- Ge<sub>3</sub>S<sub>2</sub>Se<sub>4</sub> in P-3m1: LDA (remark: doubtful: it includes the strain energy of another functional's geometry) formation energy -0.19 eV per atom
- InGaSe<sub>2</sub>I<sub>2</sub> in Cm, under biaxial strain of -1.5% in the (010) plane: rVV10 lowest optical phonon at the zone centre (negative if imaginary) 29.54 cm⁻¹
- NbZr<sub>2</sub>TiN<sub>4</sub> in Pmm2: HSE06 density of states within about 0.2 eV of the Fermi level 0.319 states/eV per atom
- Ir<sub>2</sub>Ni in P-3m1, [11-20] axis strained by +2%, remaining dimensions unchanged: MACE-MPA-0 (machine-learned potential) (remark: without LO-TO splitting) highest zone-center phonon 211 cm⁻¹
- MgCd<sub>3</sub>SeS<sub>3</sub> in Amm2: PBEsol formation energy -0.79 eV per atom
- CdHgSTe in Pmm2, under biaxial strain of +1.6% in the (001) plane: PET-MAD-S 1.6 (machine-learned potential) volume 30.4 Å³ per atom
- Ba<sub>2</sub>Lu<sub>2</sub>O<sub>5</sub> in P4/mmm, under biaxial strain of -1.5% in the (001) plane: DSH+SOC computed band gap 4.71 eV
- InNiSb in F-43m: MACE-MPA-0 (machine-learned potential) bulk modulus 72 GPa
- Nb<sub>3</sub>MoS<sub>8</sub> in R3m, under biaxial strain of +3% in the (0001) plane: r2SCAN+D3(BJ) lowest optical phonon at the zone centre (negative if imaginary) 64.67 cm⁻¹
- Li<sub>2</sub>InGaSe<sub>4</sub> in I-4: r²SCAN volume 24.8 Å³ per atom
- ZrWS<sub>3</sub>Se in P3m1: optB88-vdW density of states within about 0.2 eV of the Fermi level 0.295 states/eV per atom, shear modulus (Hill average) 30.85 GPa, Young's modulus (Hill average) 74.66 GPa, elastic constant C11 143.7 GPa, elastic constant C12 25.76 GPa, elastic constant C13 13.00 GPa
- Bi<sub>2</sub>PS in R-3m, in the Bi<sub>2</sub>AsS lattice: MS-B86bl computed band gap 0.00 eV
- GaGe3C3N in Pm, on the lattice of GaSi3C3N: HSE06 computed smallest direct gap 3.985 eV
- Tl2Au2Se3S in Amm2, +2.4% uniaxial strain along [010], other dimensions held: r²SCAN (remark: without LO-TO splitting) highest zone-center phonon 306 cm⁻¹
- L12 CoPt<sub>3</sub>, [110], [001] shear strain component = +3.6%: r²SCAN computed band gap 0.00 eV
- MgZnO<sub>2</sub> in P4/nmm: HSE06 computed smallest direct gap 4.741 eV; vs expt.: MgZnO2 (alloy, P63mc): band gap = 4.5 eV (film)
- 4H-SnS2 in P63mc, +1% biaxial strain in the (0001) plane: r2SCAN+D3(BJ) volume 23.2 Å³ per atom
- Cs2LiTlCl6 in Fm-3m, +1.5% biaxial strain in the (001) plane: r2SCAN+D3(BJ)-ATM volume 28.4 Å³ per atom
- LiYTe<sub>2</sub> in I4<sub>1</sub>/amd: PBEsol lowest optical phonon at the zone centre (negative if imaginary) 43.87 cm⁻¹
- Hf<sub>3</sub>SiC in Pm-3m: MACE-MPA-0 (machine-learned potential) (remark: without LO-TO splitting) highest zone-center phonon 362 cm⁻¹
- PbCdZn<sub>6</sub>Se<sub>8</sub> in P-42m: PBEsol formation energy -0.55 eV per atom
- CdHg<sub>3</sub>Te<sub>3</sub>Se in Cm: r²SCAN volume 33.8 Å³ per atom
- Ta<sub>2</sub>Nb<sub>2</sub>AsN<sub>3</sub> in Pmm2, under biaxial strain of +0.8% in the (001) plane: r²SCAN longest distance from N to its first shell of neighbours 2.316 Å, strain normal to the (001) plane -0.512 %
- ScCd<sub>2</sub> in P6/mmm: PET-OMAD-S (machine-learned potential) volume 20.9 Å³ per atom